First-principles data

formula  space group  system  functional  remark  result  experiment
alpha-Si3N4  P31c  +2.25% shear strain between [0001] and [11-20]  DFT (PBEsol)  without LO-TO splitting  maximum zone-center phonon frequency (no LO-TO splitting) 1014 cm⁻¹  unstrained Si3N4 (P31c): highest zone-centre phonon = 1034 cm⁻¹ (powder, Raman spectroscopy at room temperature)
Sb3GaN2As2  Amm2, no. 38  -  PET-OMAD-S (machine-learned potential)  without LO-TO splitting  maximum zone-center phonon frequency (no LO-TO splitting) 480 cm⁻¹  -
CaMg2N2  P-3m1  -2.25% uniaxial strain along [0001], other dimensions held  MN15-L  -  theoretical band-gap energy 2.7 eV  unstrained CaMg2N2 (P-3m1): band gap = 3.25 eV (powder, optical reflectance)
CsGaNH  P3m1, no. 156  -  hybrid DFT (HSE06)  -  theoretical Eg^dir 2.734 eV  -
Zr2MoAu  Fm-3m, no. 225  constrained to the Ti2MoAu lattice  DFT (PBEsol)  -  lowest Γ-point phonon frequency excluding acoustic modes (imaginary reported as negative) 179.5 cm⁻¹  -
Ag3PtCu2Al2  Fmmm, no. 69  -  r2SCAN+SOC  -  density of states within about 0.4 eV of the Fermi energy 0.314 states/eV per atom  -
Mg2ZnCd3O6  P1, no. 1  -  WC  -  average volume per atom 14 A^3/atom  -
In2Al2N3P  P3m1, no. 156  -  DFT (r2SCAN)  without LO-TO splitting  maximum zone-center phonon frequency (no LO-TO splitting) 749 cm⁻¹  -
ScIrGa2  Cmcm, no. 63  uniaxially strained by -1.5% along [010]  PET-OMat-S (machine-learned potential)  without LO-TO splitting  maximum zone-center phonon frequency (no LO-TO splitting) 227 cm⁻¹  -
Li3UO4  I4/mmm, no. 139  -  PBEsol+SOC  -  largest on-site spin moment 0.889 μB; largest orbital moment magnitude on any atom 1.174 μB  -
Rb2TiBr4Cl2  I4/mmm, no. 139  -  HSE12s  -  theoretical band-gap energy 2.8 eV  -
Sr3BaS4  Pm-3m  -  DFT (PBEsol)  without LO-TO splitting  maximum zone-center phonon frequency (no LO-TO splitting) 226 cm⁻¹  -
Pd2NiIn4  R-3m  -  DFT (r2SCAN)  -  theoretical band-gap energy 0.0 eV  -
YScInN3  P3m1, no. 156  -0.75% (10-10) biaxial strain  WC  -  theoretical Eg^dir 1.925 eV  -
Li2PbF6  P-31m  -  DFT (PBEsol)  doubtful  hole effective mass mh* harmonically averaged over directions 5.757 m_e  -
Nb3Ru  Pm-3n, no. 223  -  HISS  -  theoretical band-gap energy 0.0 eV  -
ordered BeGeP1.5Sb0.5  C2, no. 5  -  DFT (PBEsol)  -  heat of formation -0.2 eV/atom  -
ordered Ga0.6Al0.4As0.2Sb0.8  R3m, no. 160  uniaxially strained by -2.4% along [0001]  hybrid DFT (HSE06)  -  average volume per atom 28 A^3/atom  -
HfFeIrTl  F-43m  -  hybrid DFT (HSE06)  without LO-TO splitting  maximum zone-center phonon frequency (no LO-TO splitting) 215 cm⁻¹  -
Rb2InBiI6  R3, no. 146  external pressure of 1 GPa  mBEEF  -  average volume per atom 46 A^3/atom  -
NaAlPb2O6  R3, no. 146  -  hybrid DFT (HSE06)  -  stiffness matrix element C33 200.5 GPa; stiffness matrix element C44 67.15 GPa; Poisson's ratio νH in the Hill approximation 0.276; longitudinal sound velocity vl (polycrystalline) 5.332 km s⁻¹; vt (polycrystal) 2.966 km s⁻¹; elastic-constant Debye temperature TD 428.4 K  -
ordered Bi2Se1.5S0.5Te  Pm, no. 6  -  r2SCAN+D3(BJ)  -  theoretical band-gap energy 1.1 eV  -
Na2YInO4  P2/m, no. 10  -  WC  -  heat of formation -2.4 eV/atom  -
KSbS2  C2/c, no. 15  uniaxially strained by +1.5% along [010]  PET-MAD-S 1.6+D3(BJ) (machine-learned potential)  -  average volume per atom 29 A^3/atom  -